DFT results

PBE+D3(BJ) predicts that a neutral Al-on-Ga antisite in GaAl2N3 in #36 (24-atom cell) has a calculated largest gap near EF of 3.404 eV and a calculated gap between the highest occupied and lowest unoccupied levels of 3.404 eV. Experimentally, GaAl2N3 (alloy, P63mc) has a band gap of 4.87 eV (film, optical transmittance and reflectance).